First-principles data

Q: What does PBEsol give for CsKLi2ZrSe4 (P2) (-1% axial strain in the [100] direction)?
A: The lowest optical phonon at the zone centre (negative if imaginary) is 25.80 cm⁻¹, the mean electronic relative permittivity is 4.260 and the long-wavelength refractive index (mean over directions) is 2.064.

Q: What does PBEsol give for K2RuZnC6N6 (Fm-3m)?
A: The lowest optical phonon at the zone centre (negative if imaginary) is -78.70 cm⁻¹.

Q: What does PBEsol give for InGa3N4 (P-4m2)?
A: The volume is 12.3 Å³ per atom.

Task: estimate the SevenNet-l3i5 (machine-learned potential) result for Y6O (P-31m) (remark: without LO-TO splitting).
Answer: top optical phonon 384 cm⁻¹

Q: What does PBEsol give for Na2PbHgCl6 (R3) (+1.5% axial strain in the [1-100] direction) (remark: without LO-TO splitting)?
A: The top optical phonon is 238 cm⁻¹.

Task: estimate the PBEsol result for CsLiMgTe2 (C2/m).
Answer: lowest optical phonon at the zone centre (negative if imaginary) 32.91 cm⁻¹

Task: estimate the r2SCAN+D3(BJ)+SOC result for Zr2Sb (P4/nmm).
Answer: density of states within about 0.4 eV of the Fermi level 0.619 states/eV per atom

Q: What does PET-OMat-S (machine-learned potential) give for B6C (R-3m) (remark: without LO-TO splitting)?
A: The top optical phonon is 1118 cm⁻¹.

Task: estimate the HSE06 result for Fe2NiGa (F-43m).
Answer: density of states within about 0.2 eV of the Fermi level 0.574 states/eV per atom, spin polarisation near the Fermi level -55.37 % and largest spin moment on one atom 3.157 μB

Q: What does LDA give for In2BNAs2 (P3m1)?
A: The volume is 18.4 Å³ per atom.

Task: estimate the HSE06 result for CdIn2S4 (I-42m).
Answer: calculated band gap 2.36 eV
As measured, CdIn2S4 (thiospinel, Fd-3m) has a band gap of 2.3 eV (powder, UV-vis/NIR diffuse reflectance).

Q: What does r2SCAN give for HfWTi2C4 (R3m)?
A: The lowest optical phonon at the zone centre (negative if imaginary) is 86.09 cm⁻¹.